Calculated properties

According to GGA-PBE, WO2 (tungsten(IV) oxide) (Pa-3) has a volume of 10 Å^3/atom. In the lab, WO2 (P21/c) shows a volume of 11.09 Å³/atom (diffraction). At the GGA-PBEsol level, HfTe2 (hafnium(IV) telluride) (Fd-3m) shows a mass density of 8.113 g/cm^3, a mean distance to the closest neighbouring atom of 2.867 Å, a lattice constant a of 11.24 Å and a Hf-site bond length averaged over the 6 nearest neighbours of 2.867 Å. At the MACE-MPA-0 (machine-learned potential) level, Cd2STe (R3m) shows a VRH shear modulus G of 13.68 GPa, an E_VRH of 36.85 GPa, an elastic stiffness coefficient c11 of 62.30 GPa, an elastic stiffness coefficient c12 of 29.44 GPa, an elastic stiffness coefficient c13 of 27.01 GPa and an elastic stiffness coefficient c33 of 69.22 GPa. According to GGA-PBE, Mn3Fe3Ge2 (R-3m) (remark: doubtful) has a lattice constant a of 4.059 Å, a c-axis lattice parameter of 19.87 Å, a mass density of 8.391 g/cm^3 and a mean distance to the closest neighbouring atom of 2.468 Å. At the GGA-PBEsol level, Tl2ClBr (R-3m) (remark: doubtful) shows a conduction-band effective mass of 0.30 m₀. At the PET-MAD-S 1.6 (machine-learned potential) level, zinc blende ZnSe (remark: without LO-TO splitting) shows a highest phonon wavenumber at q = 0 (without LO–TO splitting) of 209 1/cm. Measurements on it find a highest zone-centre phonon of 205 cm⁻¹ (zinc blende, powder, 300 K, Raman scattering). At the GGA-PBE level, Nb4CN3 (P3m1) (ε_biax = -2.25% in the (0001) plane) shows an out-of-plane strain normal to (0001) of 1.711 %. At the GGA-PBEsol level, Zr2Cu (I4/mcm) shows a volume of 18 Å^3/atom. As measured, Zr2Cu (I4/mmm) has a volume of 19.33 Å³/atom (diffraction). At the LDA level, L10 FeNi (P4/mmm) (ε_biax = -1% in the (001) plane) shows a volume of 10 Å^3/atom. In experiments on unstrained FeNi (P4/mmm), the volume is 11.49 Å³/atom (diffraction). At the SevenNet-0 (machine-learned potential) level, NbW3 (P2/m) shows a VRH shear modulus G of 40.60 GPa, an E_VRH of 116.2 GPa, a ν_VRH of 0.431, a polycrystalline longitudinal sound velocity of 4.554 km/s, a polycrystalline shear wave velocity of 1.588 km/s and an elastic-constant Debye temperature TD of 210.6 K. At the PET-OMat-S (machine-learned potential) level, La2MnAlO6 (P4/mmm) (external pressure of 5 GPa) shows a volume of 11 Å^3/atom. At the rev-vdW-DF2 level, ZrSnTe (P4/nmm) (remark: doubtful) shows an average DOS within approximately ±0.2 eV of the Fermi level of 0.209 states/eV per atom. At the GGA-PBE level, Ta5P6 (P63/mcm) (+2% uniaxial strain along [11-20]) shows an average transverse strain of -0.494 %. According to optB88-vdW, Zr2Se3Te (P3m1) has an average DOS within approximately ±0.2 eV of the Fermi level of 0.235 states/eV per atom. According to GGA-PBE, body-centered cubic wolfram has a volume of 16 Å^3/atom. Measurements on W (Im-3m) find a volume of 15.85 Å³/atom (diffraction). According to HSE06, a nanosheet of HfSnS2Se2 (uniaxial strain of +2% in the sheet plane, transverse to the shortest primitive vector) (remark: doubtful) has an ionization potential (IP) of 6.6 eV. According to GLLB-SC, Pb2MgMoO6 (I4/m) ((001)-plane biaxial strain: -3%, cell clamped out of plane) has a computed minimum direct energy gap of 2.946 eV. According to SevenNet-0 (machine-learned potential), MgSr2TeO6 (P4/mmm) (external pressure of 2 GPa) has a volume of 13 Å^3/atom. According to GFN1-xTB (tight binding), GeSi4C4Sn (R3m) (ε_biax = +1.6% in the (0001) plane) has an average DOS within approximately ±0.2 eV of the Fermi level of 0.083 states/eV per atom. At the GGA-PBEsol level, SnSiO4 (Cmmm) shows a volume of 10 Å^3/atom. According to GGA-PBEsol, normal spinel Mg2TiO4 (Fd-3m) has a mass density of 3.626 g/cm^3, a mean distance to the closest neighbouring atom of 1.908 Å, a lattice constant a of 8.377 Å and a Ti-site bond length averaged over the 4 nearest neighbours of 1.839 Å. Measurements on Mg2TiO4 (Fd-3m) find a density of 3.52 g/cm³ (293 K) and a = 8.44 Å (spinel, inverse spinel). According to GGA-PBEsol, Pb2CdSSe2 (Immm) (remark: doubtful: the gap is so narrow that the bands may be inverted) has a conduction-band effective mass of 0.16 m₀. According to GGA-PBEsol, MgZnO2 (P3m1) has a volume of 12 Å^3/atom. At the GGA-PBE level, pyrite-type platinum dibismuthide shows a volume of 27 Å^3/atom. Experiment gives it a volume of 25.08 Å³/atom (diffraction).